Calculated properties

DFT (PBEsol) gives PbCd5Se4Te2 in P3m1 a cell volume per atom of 31.8 A^3/atom.
HSE06 hybrid DFT predicts that F<sub>4</sub>O<sub>2</sub>Rb<sub>2</sub>Te in No. 87 (-2.25% [100] uniaxial strain) (remark: doubtful: two programs disagree under PBEsol) has a cell volume per atom of 19.9 A^3/atom.
DFT (PBEsol) gives Na2Cd2AsP in P-4m2 a cell volume per atom of 22.2 A^3/atom.
DFT (PBEsol) predicts that Hg<sub>6</sub>S<sub>4</sub>SeTe in No. 156 (-2% [11-20] uniaxial strain) has a cell volume per atom of 27.4 A^3/atom.
PET-OMat-S+D3(BJ) (machine-learned potential) gives S<sub>2</sub>Se<sub>2</sub>Te<sub>3</sub>Zn<sub>7</sub> in No. 160 a cell volume per atom of 24.0 A^3/atom.
When SrZrO3 (Pnma) at ambient pressure is measured, the volume is 13.79 Å³/atom (diffraction). DFT (PBEsol) predicts that SrZrO3 in Cmcm (at 7.5 GPa) has a cell volume per atom of 13.2 A^3/atom.
Measurements on unstrained AuCl3 (P21/c) find a volume of 26.81 Å³/atom (diffraction). rev-vdW-DF2 gives AuCl3 in P21/c (+3% biaxial strain in the (001) plane) a cell volume per atom of 26.5 A^3/atom.
PET-OMat-S (machine-learned potential) gives LaP<sub>2</sub>Zr in No. 166 a cell volume per atom of 22.3 A^3/atom.